Computed values

As measured, LuVO4 (I41/amd) at ambient pressure has a volume of 12.80 Å³/atom (298 K, diffraction). According to PET-OMat-S (machine-learned potential), zircon LuVO4 (P = 6 GPa) has a volume of 12.5 Å³/atom.
At the rVV10 level, InBiSb2Se2Te4 (Pm) shows a formation energy of -0.22 eV/atom.
According to HSE06 hybrid DFT, Hg3S2Te (I-4m2, no. 119) has a calculated band gap of 0.00 eV.
According to mBEEF, Na3Ca3P2Sb (P-62m, no. 189) has a formation energy of -0.88 eV/atom.
At the r2SCAN meta-GGA level, TiNiAg (I4mm) shows a formation energy of -0.16 eV/atom.
At the AM05 level, LaIrGa3 (I4mm) shows a volume of 19.4 Å³/atom.
According to DFT-LDA, In3Al3N2As4 (P3m1, no. 156) has a density of states within about 0.4 eV of the Fermi level of 0.072 states/eV per atom.
According to PET-OMat-S (machine-learned potential), ScAlSn (I4/mmm, no. 139) has an elastic constant C44 of 14.86 GPa, a Poisson's ratio (Hill average) of 0.325, a longitudinal speed of sound in a polycrystal of 4.580 km/s, a transverse speed of sound in a polycrystal of 2.335 km/s and an elastic Debye temperature of 280.8 K.
At the r2SCAN meta-GGA level, SrCaTe2 (R-3m, no. 166) shows a formation energy of -1.98 eV/atom.
At the DFT-LDA level, Au2PSe4 (I-42m, no. 121) (same cell size and shape as Cu2PSe4) shows a density of states within about 0.2 eV of the Fermi level of 0.668 states/eV per atom.
According to sX-LDA, Hf2SnPtSe8 (P2/m, no. 10) has a calculated band gap of 0.00 eV.
According to HSE06 hybrid DFT, Cu2InGaS4 (I-4, no. 82) has a volume of 20.2 Å³/atom.
At the SevenNet-0 (machine-learned potential) level, Au3Cu2 (Immm, no. 71) (remark: doubtful: it relaxed to a cell whose proportions differ from the given one's by over 8%) shows a volume of 15.7 Å³/atom.
According to MS1, Nb3CrC4 (Pm-3m, no. 221) (+2% isotropic strain within the (001) plane) has a magnetic moment of 0.29 μB/atom.
At the OFR2 level, Mn2AlPb (I4mm, no. 107) shows a density of states within about 0.2 eV of the Fermi level of 0.763 states/eV per atom and a mean Fermi velocity of 1.811 10⁵ m/s.
According to DFT-LDA, half-Heusler TaPtGa has a formation energy of -0.59 eV/atom.
At the sX-LDA level, BaSbSi (P-6m2) shows a density of states within about 0.2 eV of the Fermi level of 0.436 states/eV per atom and a mean Fermi velocity of 7.250 10⁵ m/s.
At the r2SCAN meta-GGA level, Mo2RuNi (Pmmm, no. 47) shows a density of 10.58 g/cm³, a mean distance to the nearest neighbour of 2.655 Å, a lattice constant a of 2.735 Å, a lattice constant b of 3.786 Å, a lattice constant c of 5.328 Å and a shortest distance from Ru to another atom of 2.664 Å.
When Bi2O2Se (I4/mmm) at ambient pressure is measured, the volume is 18.49 Å³/atom (diffraction). At the mBEEF level, Bi2O2Se (I4/mmm, no. 139) (P = 2.5 GPa) shows a volume of 18.1 Å³/atom.
According to DFT (PBEsol), Ba2LaNbO6 (C2/m) (+1% uniaxial strain along [010]) (remark: without LO-TO splitting) has a highest zone-center phonon of 749 cm-1.
According to r2SCAN+rVV10, La4CuIn3 (Pmm2, no. 25) has a volume of 30.5 Å³/atom.
At the DFT (PBEsol) level, PtPdCo2Ni2 (Imm2) shows a volume of 12.0 Å³/atom.
At the DFT-LDA level, TlGaSSe (C2/m) (remark: doubtful: it relaxed to a cell whose proportions differ from the given one's by over 8%) shows a volume of 22.8 Å³/atom.
At the r2SCAN meta-GGA level, NbAu (Cmme, no. 67) (remark: without LO-TO splitting) shows a highest zone-center phonon of 238 cm-1.
At the HSE06 hybrid DFT level, Ba2VO4 (I4/mmm) (+3% biaxial strain in the (100) plane, other dimensions held) shows a largest spin moment on one atom of 0.849 μB, an energy relative to the unstrained cell of 16.47 meV/atom and a mean in-plane stress, positive in tension of 5.200 GPa.
According to DFT (PBEsol), Sc5Nb2O12 (C2/m, no. 12) (same cell size and shape as La5Nb2O12) (remark: without LO-TO splitting) has a highest zone-center phonon of 695 cm-1.
According to HSE06 hybrid DFT, CsRbPb2Cl6 (Pmn2_1, no. 31) has a calculated smallest direct gap of 4.440 eV.
At the PET-OMat-S+D3(BJ) (machine-learned potential) level, Mg3Cd2ZnS6 (P3m1) shows a bulk modulus of 61 GPa.
According to HSE06 hybrid DFT, CoIrGe2Si2 (R-3m) has a density of states within about 0.2 eV of the Fermi level of 0.270 states/eV per atom.
At the DFT (PBEsol) level, In5Ge (P2/m, no. 10) shows a calculated band gap of 0.00 eV.
At the PET-OMat-S (machine-learned potential) level, TaNiAl2 (P4/mmm, no. 123) shows an elastic constant C44 of 118.4 GPa, a Poisson's ratio (Hill average) of 0.283, a longitudinal speed of sound in a polycrystal of 5.612 km/s, a transverse speed of sound in a polycrystal of 3.088 km/s and an elastic Debye temperature of 421.8 K.
According to r2SCAN meta-GGA, Na2MnSnSTe3 (Cm, no. 8) (remark: without LO-TO splitting) has a highest zone-center phonon of 298 cm-1.